Simulation summary

## Ba₂SnNbO₆ [#123]
SevenNet-l3i5 (machine-learned potential) results
mean atomic volume: 14.7 Å3/atom

## B-Ta₂O₅
r²SCAN results
formation energy: -3.11 eV atom⁻¹
measured: Ta2O5 (orthorhombic): formation enthalpy -2048 kJ/mol

## Ba₂SrCo₃O₆ [#5]
PBE results
remark: doubtful: it includes the strain energy of another functional's geometry
ΔH_mix relative to BaCoO₂ (P3121) and SrCoO₂ (P3121): -1.799 meV per atom

## Mg2CdO3 [C2/m], (100) surface, 19.8 Å film
revPBE results
ionization potential (IP): 4.42 eV

## Hg₂GeO₄ [#70]
PBE+D3(BJ) results
lattice parameter a: 6.748 angstrom
lattice constant b: 10.96 angstrom
cell length c: 11.54 angstrom
measured: a = 6.603, b = 10.596, c = 11.485 Å (diffraction, on the paper's own axes)

## FeB₄(010) [#58], 13.2 Å thick layer
r²SCAN+rVV10 results
WF: 5.82 eV

## Ni2ZnCu [Fm-3m], (110) surface, 8.0 Å film
PBEsol results
average nearest-neighbor distance: 2.417 angstrom
extent of the slab's atomic coordinates along the surface normal: 6.356 angstrom
minimum nearest-neighbour distance: 2.410 angstrom

## TaV₂Co₆Ni₃ [#166]
SevenNet-0 (machine-learned potential) results
Hill shear modulus: 61.88 GPa
Young's modulus (Voigt–Reuss–Hill average): 169.9 GPa
C11: 317.9 GPa
C12: 206.8 GPa
C13: 147.3 GPa
C33: 359.7 GPa